Q: What does GLLB-SC give for a nanosheet of Sb$_{2}$O$_{2}$BrI (P4mm) (2 layers)?
A: The electron effective mass m* is 0.26 m_0.

Task: estimate the WC result for a nanosheet of MnPtSe$_{3}$S (remark: doubtful).
Answer: electron affinity (EA) 5.26 eV

Q: What does PBEsol give for a (11$\bar{2}$0)-oriented surface of Co$_{2}$NiSi$_{6}$ (P$\bar{3}$m1) (3.8 Å film)?
A: The mean NN distance is 2.271 Å, the distance between the top and bottom atomic planes of the slab is 2.083 Å and the minimum nearest-neighbour distance is 2.251 Å.

Q: What does PBEsol+D3(BJ) give for the (110) surface of zinc-blende GaP (F-43m) (5.8 Å film)?
A: The electron affinity (EA) is 5.07 eV.
In the lab, the (110) surface of GaP (F-43m) shows an electron affinity of 3.74 eV ((110) face, photoemission ionisation energy less the band gap).

Q: What does SevenNet-l3i5 (machine-learned potential) give for a neutral Sb-on-Al antisite (SbAl) in Al$_{3}$GaSb$_{4}$ (P$\bar{4}$3m) (32-atom cell, from the pure elements)?
A: The energy of formation is 1.36 eV.

Task: estimate the MS2 result for a (10$\bar{1}$0)-oriented surface of wurtzite CdSe (P6$_{3}$mc) (7.6 Å film).
Answer: VBM depth below vacuum 5.84 eV
In experiments on CdSe (wurtzite, P63mc), the ionisation energy is 6.62 eV (photothreshold).

Q: What does LDA give for a neutral Se vacancy (VSe) (site 1 of 4) in Bi$_{3}$Sb$_{3}$Se$_{4}$S$_{2}$ (P3m1) (36-atom cell, from the pure elements) (remark: doubtful: it includes the strain energy of another functional's geometry)?
A: The energy of formation is 2.21 eV.

Task: estimate the PBEsol result for a (0001)-oriented surface of Sc$_{2}$O$_{3}$ (R$\bar{3}$c) (9.4 Å film).
Answer: mean NN distance 2.022 Å, distance between the top and bottom atomic planes of the slab 7.037 Å and minimum nearest-neighbour distance 1.945 Å

Q: What does HSE06@PBE give for WMo$_{3}$S$_{6}$Se$_{2}$ (Pmm2)?
A: The calculated largest E$_{g}$ near the Fermi energy is 1.351 eV and the calculated gap between the highest occupied and lowest unoccupied levels is 1.351 eV.

Q: What does PBE+D3 give for a sheet of BiSbSe3 (Cm) (2 layers) (remark: doubtful)?
A: The electron affinity (EA) is 5.03 eV.

Task: estimate the PET-OMat-S (machine-learned potential) result for a (110)-oriented surface of K$_{3}$GaP$_{2}$ (C2/c) (14.6 Å film).
Answer: γ$_{surf}$ 0.19 J/m2

Task: estimate the PBEsol result for a (11$\bar{2}$0)-oriented surface of LuHf$_{2}$Zr (P$\bar{6}$m2) (9.7 Å film).
Answer: density of electronic states g(E) within roughly 0.2 eV on either side of the Fermi level 1.104 states/eV per atom

Task: estimate the LDA result for Co$_{3}$NiSi$_{2}$ (P2$_{1}$/m).
Answer: formation energy -0.60 eV atom⁻¹

Task: estimate the PBE+D3(BJ) result for HfZrSe$_{4}$ (P2$_{1}$/m).
Answer: average interlayer spacing 6.056 Å

Task: estimate the r2SCAN result for a nanosheet of MoPBr (R3m) (1 layer) (remark: doubtful: it includes the strain energy of another functional's geometry).
Answer: formation energy -0.23 eV atom⁻¹

Task: estimate the LDA result for SrAu5 (P6/mmm).
Answer: density of electronic states g(E) within roughly 0.4 eV on either side of the Fermi level 0.340 states/eV per atom